Calculated properties

Formula  Space group  lab value  Theory  Result
CoTiTaO6  P42nm  -  r²SCAN+U  shortest Co–O bond length 1.92 Å; shortest Ti–O bond length 1.93 Å; shortest Ta–O bond length 1.97 Å
Na2HgZnF8  P-1  -  r²SCAN  m_e* at 13° from [10−1] 18 m₀
Sb4(P2Se6)3  P21/c  -  r²SCAN+rVV10  B/G 1.70; longitudinal elastic wave velocity (v_l) 2.93 km s⁻¹; transverse sound velocity 1.68 km s⁻¹; mean acoustic wave velocity 1.87 km s⁻¹; Debye temp. 186 K; glass limit of κ_lat 0.39 W/(m·K)
MnNp2N3  Immm  -  r²SCAN  volume per atom 13.1 Å3/atom
SrCaCdAs2  Cmc21  -  r²SCAN+rVV10  Ca quadrupolar coupling constant C_Q (absolute value) 1.25 MHz; highest-frequency Ca NQR line 0.267 MHz; main component V_zz of the EFG tensor at Cd 6.36 ×10²¹ V/m²; asymmetry parameter of the electric field gradient at Cd 0.45
C13H15ClN2O  P21  -  r²SCAN  r²SCAN bandgap excluding SOC 2.76 eV
Mg2TiO4  Pbam  Mg2TiO4 (cubic inverse spinel, Fd-3m): bulk modulus = 152 GPa (ultrasonic measurements)  r²SCAN  incompressibility 160 GPa
IrCu3Zn  P21/m  -  r²SCAN  free-carrier plasma energy without interband screening 4.53 eV; minimum unscreened plasma energy over polarizations 4.32 eV; energy of the lowest plasmon mode 13.66 eV; −ε′/ε″ (633 nm) 0.22; opaque-surface solar absorptance α_sol 36 %; light transmittance τ_v of a 10 nm layer 22 %